We ran r²SCAN on Ra2LuPaO6 in Fm-3m and found that its volume is 17.0 Å³ per atom.
We ran r²SCAN on SrRhIr2Ga4 in R-3m and found that its bulk modulus is 107 GPa.
When Ni2InAl intermetallic in P63/mmc is calculated with r²SCAN, the resistivity times mean free path along worst axis is 11.5 ×10⁻¹⁶ Ω m².
When TaPt8Al2 in C2/m is calculated with r²SCAN, the calculated band gap is 0.00 eV.
When CaFe4As3 in Pnma is calculated with r²SCAN (remark: metallic, and in good metals electrons carry most of the heat), the bulk over shear modulus is 1.83, the longitudinal sound speed is 4.57 km/s, the transverse sound speed is 2.57 km/s, the mean sound speed is 2.86 km/s, the Debye temperature is 334 K and the minimum lattice thermal conductivity is 0.83 W/(m K). In experiments on it, the Debye temperature is 312 K (orthorhombic, single crystal, calorimetric, relaxation calorimetry).
We ran r²SCAN on Ag2Mo3OSe6 in P-62m and found that its magnetic moment is 0.00 μB per atom.
We ran r2SCAN+rVV10 on Sr2SnSe4 (strontium tin selenide) in P21/m and found that its electron mass (along b) is 0.32 m_e, its electron mass (at 2° from c) is 0.34 m_e and its electron mass (at 2° from the normal to the bc plane) is 1.1 m_e.
When Hf2Al6Si (hafnium aluminum silicide) in C2/m is calculated with r²SCAN, the elastic constant (C44) is 96.7 GPa, the elastic constant (C55) is 75.4 GPa, the elastic constant (C66) is 65.8 GPa, the elastic constant (C15) is 5.8 GPa, the elastic constant (C25) is -5.2 GPa and the elastic constant (C35) is 9.9 GPa.
When CdMnIn2Cl6 in R-3 is calculated with r2SCAN+SOC, the magnetic anisotropy constant is 0.0026 MJ/m³ and the magnetic anisotropy energy is 0.0042 meV per magnetic atom.
When C14H10Hg2S2 in P-1 is calculated with r2SCAN+rVV10 shifted to the HSE06 gap, the refractive index at 589 nm (at 30° from a) is 1.74, the refractive index at 589 nm (at 31° from c) is 2.04 and the refractive index at 589 nm (at 54° from b) is 3.38.
We ran r²SCAN on HfTaNb14 intermetallic in Cmmm and found that its colour CIELAB (L*) is 77, its colour CIELAB (a*) is 3, its colour CIELAB (b*) is -2 and its colour CIELAB (C*) is 3.
We ran r²SCAN on Ni2RuCu in P4/mmm and found that its mean Bader charge (Ni) is 0.00 e, its mean Bader charge (Ru) is -0.01 e and its mean Bader charge (Cu) is 0.01 e.